formula & symmetry & case & method & remark & result & experiment \\
\hline
Ni3Ag3Sb2 & P4mm & - & GGA-PBEsol & - & density 9.918 g/cm³; mean distance to the nearest neighbour 2.660 Å; lattice constant a 3.955 Å; lattice constant c 7.954 Å; mean distance from the Ni site to its first shell of neighbours 2.674 Å & - \\
Ga$_2$Al$_2$P$_3$As & Pm, monoclinic & +1.2% biaxial strain in the (100) plane & GFN1-xTB (tight binding) & - & volume 22.4 Å³/atom & - \\
c-boron monophosphide & - & +2.25% biaxial strain in the (001) plane & r2SCAN+D3(BJ)-ATM & - & static dielectric constant 8.8 & unstrained BP (zincblende, F-43m): static permittivity = 11 (300 K) \\
NiWMoAl & F-43m & - & GGA-PBE & - & formation energy 0.07 eV/atom & - \\
Cu$_2$ZnSnSe$_4$ (copper zinc tin selenide) & I$\bar{4}$2m, tetragonal & - & DFT-LDA & without LO-TO splitting & highest zone-center phonon frequency 240 cm-1 & Cu2ZnSnSe4 (I-4): highest zone-centre phonon = 236 cm⁻¹ (powder, Raman) \\
ordered Hf$_{0.4}$Ti$_{0.6}$N & Immm, orthorhombic & -1.5% biaxial strain in the (010) plane & GGA-PBEsol & - & density of states within about 0.2 eV of the Fermi level 0.350 states/eV per atom; energy relative to the unstrained cell 10.61 meV/atom; mean in-plane stress, positive in tension -11.34 GPa & - \\
HfZr4N5 & R-3m & +3% uniaxial strain along [0001], other dimensions held & GGA-PBE & doubtful & energy relative to the unstrained cell 12.91 meV/atom & - \\
Cd$_7$S$_3$Se$_2$Te$_2$ & Imm2, orthorhombic & +1% biaxial strain in the (010) plane, other dimensions held & PBE+D3(BJ) & - & calculated smallest direct gap 0.416 eV & - \\
Ca$_3$GeS & Pm$\bar{3}$m, cubic & - & GGA-PBE & - & bulk modulus 39 GPa & - \\
Li9Ge4 & P63/mmc & - & r²SCAN & - & density of states within about 0.4 eV of the Fermi level 0.195 states/eV per atom & - \\
MgZn7O8 & Amm2 & - & r²SCAN & - & formation energy -1.78 eV/atom & - \\
intermetallic Fe$_7$Co$_4$Ni$_3$ & P4mm, tetragonal & +1.5% shear strain between [110] and [001] & GGA-PBEsol & - & density of states within about 0.4 eV of the Fermi level 1.059 states/eV per atom; spin polarisation near the Fermi level -68.05 %; largest spin moment on one atom 2.705 μB; energy relative to the unstrained cell 0.953 meV/atom; shear stress 1.835 GPa & - \\
IrPt$_2$NiSi$_4$ (iridium platinum nickel silicide) & Pm, monoclinic & -3% biaxial strain in the (001) plane & PET-OMat-S (machine-learned potential) & - & volume 13.9 Å³/atom & - \\
Ge$_6$SSe$_5$ & P2/m, monoclinic & - & SevenNet-l3i5 (machine-learned potential) & without LO-TO splitting & highest zone-center phonon frequency 219 cm-1 & - \\
In$_5$GaP$_6$ (indium gallium phosphide) & Cm, monoclinic & - & GGA-PBE & - & formation energy -0.27 eV/atom & - \\
omega-phase titanium & - & - & r²SCAN & - & density of states within about 0.2 eV of the Fermi level 0.795 states/eV per atom; mean Fermi velocity 2.376 10⁵ m/s & - \\